We ran DFT-r2SCAN on LiVF5 [C2/c] and found that its volume is 12.2 Å³ per atom.
We ran r²SCAN+rVV10 on MnP-type ZrTe [Pnma] and found that its volume is 24.5 Å³ per atom. In the lab, it shows a volume of 24.20 Å³/atom (293 K, diffraction).
We ran r²SCAN+U on Ba(VO)2(PO4)2 [P2_1/c] and found that its volume is 13.1 Å³ per atom. As measured, it has a volume of 13.01 Å³/atom (diffraction).
We ran DFT-r2SCAN on ZnSnF6 [R-3] and found that its volume is 13.3 Å³ per atom. Experimentally, it has a volume of 13.55 Å³/atom (diffraction).
We ran DFT-r2SCAN on SiC4N4H10 [C2/c] and found that its volume is 7.8 Å³ per atom.
When Sb2SiTe4 [R-3m] is calculated with vdW-DF3-opt2, the volume is 30.2 Å³ per atom.
When In6TeO12 [R-3] is calculated with r²SCAN+rVV10, the volume is 12.2 Å³ per atom.
We ran DFT-r2SCAN on CdAl4As4Se [R3m] and found that its volume is 23.8 Å³ per atom.
We ran DFT-r2SCAN on Dy3MgIn [Cmcm] and found that its volume is 27.7 Å³ per atom.
We ran DFT-r2SCAN on Ag2CuSbSe4 [I-42m] and found that its volume is 25.8 Å³ per atom.
We ran DFT-PBEsol on Sc4Ga2O [I4/mmm] and found that its volume is 18.0 Å³ per atom.
When PrY3Zn2 [P4/mmm] is calculated with DFT-r2SCAN, the volume is 26.7 Å³ per atom.
When ordered YMg0.75Zn0.25 [Im-3m] is calculated with DFT-r2SCAN, the volume is 26.3 Å³ per atom.
When ScHfSn [P6_3/mmc] is calculated with DFT-r2SCAN, the volume is 21.6 Å³ per atom.
When Tb2SeS [I41/amd] is calculated with DFT-r2SCAN, the volume is 22.6 Å³ per atom.
When Ag2InF6 [P321] is calculated with DFT-r2SCAN, the volume is 15.2 Å³ per atom.